DFT (PBEsol) predicts that monoclinic Bi6Ga5In (space group No. 12) has a volume of 25.6 Å³ per atom.
DFT (PBEsol) gives a Cd_Nb center in D022 Al3Nb (space group No. 139) (x_Cd = 11.1%) a density of electronic states g(E) within roughly 0.4 eV on either side of the Fermi level of 0.235 states/eV per atom.
hybrid DFT (HSE06) predicts that Ag2V4O11 (space group P-1) has a calculated width of the largest electronic gap close to EF of 2.194 eV and a calculated energy gap between occupied and unoccupied states of 2.194 eV. Experimentally, Ag2V4O11 (C2/m) has a band gap of 2.0 eV (nanostructure, diffuse reflectance).
hybrid DFT (HSE06) predicts that Hf2TiNi4Ge4 (space group Immm) has a density of electronic states g(E) within roughly 0.4 eV on either side of the Fermi level of 0.264 states/eV per atom.